Computed values

HfZrS4 [P2/m], +2% biaxial strain in the (100) plane, other dimensions held / GW (G0W0 from PBE) / calculated minimum direct band gap 1.858 eV
CuBiCl4 [R-3m] / DFT-PBE (remark: doubtful) / hole conductivity effective mass (directional harmonic mean) 1.556 m0
In4Ni2Lu5 [Pbam] / DFT-PBE / volume 22.2 A^3/atom
AlGaHg2S4 [I-4] / MACE-MPA-0 (machine-learned potential) (remark: doubtful: it relaxed to a cell whose proportions differ from the given one's by over 8%) / formation enthalpy -0.40 eV atom⁻¹
Cs2SnPbCl3Br3 [Pm], at 1.5 GPa / PBE+D3(BJ) / CBM effective mass 0.19 m0
YScInN3 [P3m1] / DFT-r2SCAN / calculated minimum direct band gap 2.406 eV
AlGaIn2P4 [R3m], +1.2% axial strain in the [11-20] direction / DFT-PBE / volume 23.7 A^3/atom
ordered Cd0.25Zn0.75Te [P-43m] / HSE06@PBE / calculated minimum direct band gap 1.905 eV
cubic perovskite KBiO3 [Pm-3m] / PET-OMat-S (machine-learned potential) / B_0 84 GPa
Ba2N (dibarium nitride) [R-3m], at 2 GPa / PW91 / density of states N(E) averaged over approximately E_F ± 0.2 eV 0.669 states/eV per atom / mean Fermi velocity ⟨v_F⟩ 2.808 10⁵ m/s
Ni3WO6 [R3] / DFT-r2SCAN / magnetization M 0.20 μ_B/atom
MgAuBi [P4/nmm] / PBE+D4 / formation enthalpy -0.20 eV atom⁻¹
Al3AsBi2 [P3m1], with the lattice vectors of Al3AsSb2 / PBEsol0 / calculated minimum direct band gap 0.956 eV
Fe3Ag [Pm-3m] / EAM (force field) / polycrystalline longitudinal elastic wave velocity v_l 4.508 km/s / polycrystalline shear wave velocity 2.256 km/s / θ_D from the mean sound velocity 314.5 K
Al2ScYN4 [Pmm2] / DFT-PBEsol / formation enthalpy -1.50 eV atom⁻¹
ordered ZnSe0.5Te0.5 [P3m1] / Stillinger-Weber (force field) / softest optical mode frequency at q = 0 (negative if unstable) 76.19 cm-1
TiN (titanium nitride), with the lattice vectors of ScN / DFT-PBE / density of states N(E) averaged over approximately E_F ± 0.2 eV 0.559 states/eV per atom / mean Fermi velocity ⟨v_F⟩ 5.646 10⁵ m/s
ordered Hf0.75Ti0.25O2 [Amm2] / SCAN (remark: doubtful) / hole conductivity effective mass (directional harmonic mean) 1.585 m0
ordered Mg0.5Zn0.5O [P4mm], -1.5% axial strain in the [001] direction / DFT-PBEsol (remark: without LO-TO splitting) / ω_max(Γ) 636 cm-1
Al6Se7 [P21/m] / SevenNet-0 (machine-learned potential) / volume 21.4 A^3/atom
HfC (hafnium carbide) [Fm-3m], with the lattice vectors of HfN / DFT-PBE / isotropic Poisson ratio (VRH) 0.225 / polycrystalline longitudinal elastic wave velocity v_l 6.686 km/s / polycrystalline shear wave velocity 3.984 km/s / θ_D from the mean sound velocity 579.1 K; vs lab value: unstrained HfC (Fm-3m): Poisson's ratio 0.166 (polycrystal, 95% dense, 298 K), Debye temperature 553 K (from elastic constants, per gram-atom of alloy)
PbCdSTe [R3m], with the lattice vectors of CdHgSTe / TPSS / calculated energy band gap 1.13 eV
YSc7N8 [Cmmm] / PET-OMAD-S (machine-learned potential) (remark: without LO-TO splitting) / ω_max(Γ) 663 cm-1
MnLa2SiO6 [P4/mmm] / SCAN / density of states N(E) averaged over approximately E_F ± 0.2 eV 0.257 states/eV per atom / spin polarization P close to the Fermi level -58.76 % / highest spin magnetic moment among all atomic sites 3.399 Bohr magnetons
BiSbTe3 [R3m] / PBE+D3(BJ) / cell parameter a 4.331 angstrom / c 30.06 angstrom / mass density 7.280 g/cm³ / average distance from each atom to its closest neighbor 3.063 angstrom / minimum first-shell distance around Bi 3.064 angstrom / maximum distance from Bi to its first-shell neighbors 3.233 angstrom
hcp silver [P6_3/mmc], +0.5% axial strain in the [0001] direction / SCC-DFTB (tight binding) / softest optical mode frequency at q = 0 (negative if unstable) 39.27 cm-1
wurtzite gallium arsenide [P6_3mc] / GFN1-xTB (tight binding) (remark: without LO-TO splitting) / ω_max(Γ) 216 cm-1; vs lab value: GaAs (P63mc): highest zone-centre phonon 267 cm⁻¹ (nanostructure, Raman scattering at room temperature)
CoFeCr2O6 [R3] / DFT-PBEsol / formation enthalpy -1.52 eV atom⁻¹
open-framework Si (Si24) [Cmcm] / DFT (LDA) / volume 21.2 A^3/atom; vs lab value: Si (Fd-3m): volume 20.02 Å³/atom (298 K, diffraction)
Al2Sc5N7 [R-3m] / DFT-PBE / cell parameter a 3.116 angstrom / c 53.09 angstrom / mass density 4.205 g/cm³ / average distance from each atom to its closest neighbor 2.185 angstrom / minimum first-shell distance around Al 2.127 angstrom / maximum distance from Al to its first-shell neighbors 2.127 angstrom
TiBr3 (titanium tribromide), 2D form, +1.5% equibiaxial in-plane strain / DFT (LDA) / work function φ 5.01 eV
WCoMn2O6 [R3] / DFT-r2SCAN / magnetization M 0.70 μ_B/atom